Calculated properties

crystal	symmetry	case	theory	remark	calculated Eg [eV]	observed
chalcopyrite copper indium selenide	I-42d	(001) plane strained biaxially by -1.5%	hybrid DFT (HSE06)	-	0.71	unstrained CuInSe2 (chalcopyrite, I-42d): band gap 1.0 eV (298 K)
PbSiP2	P3m1	-	PBE+D3(BJ)	doubtful: the gap is so narrow that the bands may be crossed or inverted	0.14	-
Ge2SbGaTe5	P3m1	+2% biaxial strain in the (0001) plane, other dimensions held	TPSS	-	0.00	-
MoCrO6	Amm2	(001) plane strained biaxially by +0.75%	DFT (r2SCAN)	-	1.69	-
Hf5NbC3N3	P3m1	(0001) plane strained biaxially by +0.5%	DFT-PBE	-	0.00	-
MgSnAs2	R3m	+1.5% uniaxial strain parallel to [11-20]	DFT-PBEsol	-	0.00	-
AlSb (aluminium antimonide)	-	+3% [001] uniaxial strain, lateral dimensions fixed	B3LYP	-	2.37	unstrained AlSb (F-43m): band gap 1.58 eV (indirect)
ScGaAl2O6	R3	-	GW (G0W0@PBE)	-	6.23	-
Y2CoGa8	P4/mmm	+2.4% biaxial strain in the (110) plane, other dimensions held	DFT (LDA)	-	0.00	-
RbPbBr3 (rubidium tribromoplumbate)	Pm-3m	at p = 2 GPa	WC	-	1.08	-
NaLiSn4O6	P-3m1	-	DFT (r2SCAN)	-	0.00	-
Ca3Pb	Pm-3m	+2% biaxial strain parallel to (110), zero out-of-plane strain	MS2	-	0.00	-
Sc2O3 (scandium sesquioxide)	R3m	-	GW (G0W0@PBE)	-	4.88	Sc2O3 (Ia-3): band gap 5.7 eV
KTlBr2	P-3m1	on the lattice of KTlI2	GW (G0W0@PBE)	-	5.24	-
Sn2SSe3	P-3m1	P-3m1-ordered, unlike-pair fraction 12%	PBEsol+D3(BJ)	doubtful: it relaxed to a cell whose proportions differ from the given one's by over 8%	0.15	-
K2CdH2Br2	P4/mmm	-	PBE+D3	-	0.54	-
alpha-trisilicon tetranitride	-	-3.6% biaxial strain parallel to (0001), zero out-of-plane strain	HSE06@PBE	-	6.60	unstrained Si3N4 (P31c): optical gap 5.6 eV (powder, diffuse reflectance edge)
Na6S5O	P31m	-	DFT (r2SCAN)	-	1.33	-
GeS2 (germanium disulphide)	P42/nmc	-4.5% biaxial strain parallel to (001), zero out-of-plane strain	GW (G0W0@PBE)	-	2.48	unstrained GeS2 (phase not stated): band gap 3.4 eV
YIn3N4	Pmmm	-	MS2	-	0.00	-
Sn5Ge7	C2	(010) plane strained biaxially by +1.5%	DFT (LDA)	-	0.00	-
CdSnO2	P4mm	-	PBE+D3(BJ)	-	0.58	-
h-BN-type magnesium monoxide	-	-	DFT-PBE	-	3.40	MgO (magnesia, Fm-3m): band gap 7.8 eV
LuAl3O6	R3	-1.6% uniaxial strain parallel to [1-100]	DFT (r2SCAN)	-	5.71	-